First-principles data

Zn3Te2Se (No. 9) was studied in r2SCAN+rVV10, where its density equals 5.62 g/cm³, its energy above competing phases equals 13 meV/atom and its cohesive energy equals 2.75 eV/atom. The (10-10) surface of CaNi2Zn3 (P6/mmm) (no spin) was studied in r2SCAN, where its surface energy equals 1.3 J/m². YAl3N4 (Cm) was studied in HSE06, where its calculated least direct gap equals 4.28 eV. Within r2SCAN, the (041) surface of Zr2ZnC (Cmcm) is found to have a surface energy of 1.9 J/m². Within r2SCAN, CaAl2Si2-type Mg2BaAs2 is found to have a bulk modulus of 49 GPa. Experimentally, KMgH3 (Pm-3m) has a volume of 13.04 Å³/atom (diffraction). Within r2SCAN, potassium magnesium hydride (No. 221) is found to have a volume of 13 Å³ per atom. Within r2SCAN, CuMn2B2 (No. 65) is found to have a largest atomic moment of 2.96 μB, a magnetisation of 0.00 T, a size of the spin polarisation at Fermi level of 0.00 % and a lead of parallel spins over the best other order of -90 meV per magnetic atom. Within r2SCAN, the (131) surface of C49 TiSi2 (Cmcm) is found to have a surface energy of 1.6 J/m². Mg3Rb2H8(31-1) (No. 12) was studied in r2SCAN, where its surface energy equals 0.2 J/m². K2AuBi (Cmcm) was studied in r2SCAN, where its formation energy equals -0.5 eV per atom. CdNi (No. 227) was studied in r2SCAN, where its formation energy equals 0.0 eV per atom. Si2BP (No. 9) was studied in HSE06, where its calculated band gap equals 0.8 eV. Within r2SCAN, bilayer calcium ruthenate(100) (No. 36) is found to have a surface energy of 0.9 J/m². Within r2SCAN, Ni2CoSc4 (No. 166) is found to have a calculated band gap of 0.0 eV. potassium hexabromoselenate (No. 225) was studied in diffusion Monte Carlo on cohesion (with LDA's fixed nodes, against r2SCAN+rVV10), where its correction by diffusion Monte Carlo to the cohesive energy equals -0.17 eV per atom. Within evGW0, Zr3Y4O12 (No. 2) is found to have a calculated band gap of 6.7 eV. CsAsO3 (No. 57) was studied in HSE06, where its formation energy equals -1.6 eV per atom. When Mn3Cs2S4 (Ibam) is measured, the density is 3.83 g/cm³ (orthorhombic, single crystal, pycnometry). Within r2SCAN, Mn3Cs2S4 (No. 72) is found to have a density of 3.89 g/cm³, an energy above competing phases of -87 meV/atom and a cohesive energy of 3.87 eV/atom. In experiments on BaTe (Fm-3m), the cohesive energy is 707 kJ/mol (heats of formation). Within diffusion Monte Carlo on cohesion (with LDA's fixed nodes), B1 barium telluride is found to have a cohesive energy by diffusion Monte Carlo of 4.32 eV per atom. Within r2SCAN, ordered BeTe0.5Se0.5 (No. 160) is found to have a bulk modulus of 67 GPa. CoCa2TeO6 (No. 14) was studied in r2SCAN+U, where its formation energy equals -2.3 eV per atom. Ba3As2P (No. 189) was studied in r2SCAN+rVV10, where its formation energy equals -1.3 eV per atom. When TiGe2 (Fddd) is measured, the volume is 15.97 Å³/atom (diffraction). Within PBEsol, C54 titanium digermanide (No. 70) is found to have a volume of 15 Å³ per atom. Within r2SCAN, Mn6Si2B (P-62m) is found to have a volume of 12 Å³ per atom. Within HSE06, orthorhombic MgCsH3 is found to have a calculated least direct gap of 4.01 eV. Experimentally, Er3GaS6 (Cmc21) has a volume of 21.75 Å³/atom (diffraction). Er3GaS6 (Cmc21) was studied in HSE06, where its volume equals 22 Å³ per atom. perovskite RhCaO3 was studied in r2SCAN, where its shear modulus equals 76 GPa and its Young's modulus equals 201 GPa. Within r2SCAN, Cu2CaP2 (No. 139) (element: P) is found to have a mean screening shift of P 2p3/2 of -0.05 eV. Within CCSD(T) on pairs of molecules (with Hartree-Fock, MP2 and D4 for the rest), C3H6ON2 (I41/a) is found to have a lattice energy by CCSD(T) of 103.7 kJ/mol. Cs2NaTlF6 (Fm-3m) was studied in r2SCAN, where its volume equals 18 Å³ per atom. AlFe8Nb3 (No. 156) (double counting: fixed, bands: pbesol, kelvin: 600) was studied in PBEsol+DMFT at 600 K with a fixed double counting, paramagnetic, where its paramagnet's gap by DMFT equals 0.0 eV, its paramagnet's largest lasting local moment along one axis by DMFT equals 2.27 μB and its largest instantaneous local moment along one axis by DMFT equals 2.63 μB. Al3NaSi3O11 (No. 9) was studied in r2SCAN, where its volume equals 13 Å³ per atom.